TiRuCN (space group Pmm2) was studied in AM05 (remark: doubtful: it includes the strain energy of another functional's geometry), where its formation enthalpy equals -0.23 eV atom⁻¹.
Within r²SCAN, rhombohedral Ba2LaRuO6 (space group R-3) (under uniaxial strain of +2% in the [0001] direction) (remark: not the ground state) is found to have a total magnetic moment per atom of 0.30 μB/atom.
tetragonal MgYSn2 (space group I4/mmm) was studied in r²SCAN (remark: without LO-TO splitting), where its top zone-centre optical mode equals 228 cm-1.
Within optB88-vdW, rhombohedral ZrTe2 (zirconium ditelluride) (space group R-3m) is found to have a softest optical mode frequency at q = 0 (negative if unstable) of 18.42 cm-1.
h-boron nitride (strained +3% in shear between [1-100] and [0001]) was studied in rev-vdW-DF2 (remark: doubtful: the differences between the cells may be largely numerical noise or rounding; without LO-TO splitting), where its top zone-centre optical mode equals 1354 cm-1. When unstrained BN (hexagonal, AA' stacking, P63/mmc) is measured, the highest zone-centre phonon is 1366 cm⁻¹ (Raman spectroscopy).
rhombohedral Ga2SeS (space group R3m) (under uniaxial strain of -1% in the [1-100] direction) was studied in DFT-LDA, where its strain-induced change in total energy equals 0.691 meV per atom and its uniaxial stress (+ tensile, − compressive) equals -1.031 GPa.
Within MS1, tetragonal TiCoAl (space group I4mm) (under uniaxial strain of -0.5% in the [001] direction) is found to have a mean atomic volume of 13.4 Å3/atom.
Within r²SCAN, half-Heusler MgCuSn is found to have an electronic density of states near the Fermi level (within about 0.4 eV) of 0.345 states/eV per atom.
rhombohedral In7NP6 (space group R3m) was studied in SevenNet-l3i5 (machine-learned potential), where its elastic constant C44 equals 30.39 GPa, its Voigt-Reuss-Hill Poisson ratio ν_VRH equals 0.276, its Vickers hardness predicted by an empirical model equals 5.005 GPa, its polycrystalline longitudinal elastic wave velocity vl equals 4.713 km/s, its isotropic aggregate VS equals 2.623 km/s and its Debye temperature derived from elastic moduli equals 298.6 K.
Within r2SCAN+rVV10, tetragonal WPtAu (space group I4mm) is found to have a mean atomic volume of 15.8 Å3/atom.
Within rev-vdW-DF2, rhombohedral WSSe (space group R3m) (ε_biax = +1% in the (0001) plane) is found to have a calculated bandgap of 0.91 eV. Experiment gives WSSe (R3m) an optical gap of 1.77 eV (film, 1 layer, 295 K, micro-photoluminescence peak).
tetragonal ZrCoNiSi2 (space group I-4m2) (under uniaxial strain of +1% in the [001] direction) was studied in LAK, where its electronic density of states near the Fermi level (within about 0.2 eV) equals 0.357 states/eV per atom, its spin polarization around the Fermi energy equals 9.22 % and its largest local magnetic moment (spin contribution) equals 1.179 Bohr magnetons.